Crystal & Space group & Case & Method & Remark & Result & measured \\
\hline
yttrium chromate(V) (YCrO$_{4}$) & I4$_{1}$/amd & - & r2SCANh & in its own antiferromagnetic order & magnetic moment per atom 0.0 μB/atom & - \\
rock-salt SnTe & Fm-3m & - & B3LYP & - & length of lattice vector a 6.532 Å & a = 6.298 Å (cubic) \\
cubic double perovskite barium zinc tungstate & - & - & HSE06+D3 & - & length of lattice vector a 8.044 Å & a = 8.118 Å (powder XRD) \\
Ti$_{2}$CS & P6$_{3}$/mmc & - & r2SCAN0 & - & polycrystalline shear modulus G 143 GPa; isotropic Young's modulus 347 GPa; ν (polycrystalline) 0.215; c$_{11}$ 361 GPa; c$_{12}$ 132 GPa; c$_{13}$ 107 GPa & shear modulus 128 GPa (hexagonal MAX phase, polycrystal, 298 K, sound velocities), Young's modulus 293 GPa (polycrystal, sound velocity), Poisson's ratio 0.16 (ultrasonic pulse-echo sound velocities) \\
silicon tetraiodide (SiI$_{4}$) & Pa$\bar{3}$ & - & rev-vdW-DF2 & - & theoretical minimum vertical gap between the valence and conduction bands 2.51 eV & - \\
tetragonal zircon bismuth vanadate & - & - & MS2, Reuss's bound, as under hydrostatic pressure & - & incompressibility 118 GPa & BiVO4 (C2/c): bulk modulus 150 GPa \\
erbium monosilicide (ErSi) & Cmcm & - & revPBE+D3 & - & length of lattice vector a 4.171 Å; unit cell dimension b 10.291 Å; c 3.747 Å & a = 4.19, b = 10.35, c = 3.78 Å (diffraction, on the paper's own axes) \\
paramelaconite (Cu$_{4}$O$_{3}$) & - & structure from r2SCAN relaxation & r2SCANh & - & theoretical minimum vertical gap between the valence and conduction bands 1.83 eV & Cu4O3 (tetragonal paramelaconite, I41/amd): smallest direct gap 1.65 eV (film, UV-vis transmittance and reflectance) \\
A15 niobium-germanium & Pm$\bar{3}$n & - & rev-vdW-DF2 & - & average volume per atom 17 Å^3/atom & volume 17.25 Å³/atom (diffraction) \\
Cu$_{6}$Sn$_{5}$ & C2/c & - & revPBE+D3 & - & average volume per atom 17 Å^3/atom & volume 17.78 Å³/atom (diffraction) \\
terbium scandate (TbScO$_{3}$) & Pnma & - & SCAN & - & formation energy from the elements -3.9 eV/atom & - \\
defect chalcopyrite zinc thiogallate & I$\bar{4}$ & - & revTPSS & - & average volume per atom 21 Å^3/atom & - \\
K3Cr2P3S12 & P21/c & - & revPBE+D3 & it relaxed far from the starting structure & spin contribution to the Cr magnetic moment 2.56 μ_B & - \\
orthorhombic GeS & Pnma & on the r2SCAN+rVV10 structure & LC-ωPBE & - & theoretical minimum vertical gap between the valence and conduction bands 5.97 eV & smallest direct gap 1.7 eV (single crystal, 20 K, photoreflectance) \\
pyrochlore silver antimonate & - & - & MS2 & - & average volume per atom 14 Å^3/atom & volume 13.44 Å³/atom (298 K, diffraction) \\
CoGa3 & P42/mnm & - & vdW-DF-cx & - & formation energy from the elements -0.3 eV/atom & formation enthalpy -118 kJ/mol (give or take 0.023, by high-temperature direct synthesis calorimetry) \\